Simulation summary

BeGaB₃O₇(010) (P2₁/m) | r2SCAN | specific surface energy: 1.04 J m⁻²
Y2HfS5 (Pbam) | r2SCAN | volume per atom: 20.9 Å3/atom; vs measured: Y2HfS5 (Pnma): volume 19.96 Å³/atom (diffraction)
Ni₂Cu₅Sn₄Sb₄ (P3̄m1) | r2SCAN | volume per atom: 19.0 Å3/atom
K₃MoO₅ (P6₃mc) | r²SCAN+U | magnetization M: 0.00 Bohr magnetons per atom
La₂Ti₃O₇Se₂ (Cmc2₁) | HSE06 | calculated Eg^dir: 1.92 eV | calculated band gap with SOC: 1.75 eV | crystallographic density Dx: 4.85 g/cm^3 | energy relative to the most stable decomposition products: 69 meV atom⁻¹
Nb₁₂Al₄SiC₆P (P6̄) | r2SCAN | shear modulus μ: 113 GPa | E-modulus: 285 GPa
ordered Sn₀.₁Si₀.₉ (Cc) | r2SCAN | shear modulus μ: 62 GPa | E-modulus: 151 GPa
Nb5Te2Br8 (C2/m) | r²SCAN+D4 | crystallographic density Dx: 5.84 g/cm^3 | DOS(EF): 0.125 per eV per atom
Na₂Zn₂Al₇P₉ (Imm2) | LAK | volume per atom: 21.0 Å3/atom
Mg14Rh6IrCu21 (R-3), (0001) surface | r2SCAN | Ead (intact CH₄, r2SCAN): -0.11 eV
LiY(CN₂)₂ (Pbcn) | r²SCAN+rVV10 | shear modulus μ: 14 GPa | E-modulus: 37 GPa
MgGa₂SiN₄ (I4̄2m) | r2SCAN | magnetization M: 0.00 Bohr magnetons per atom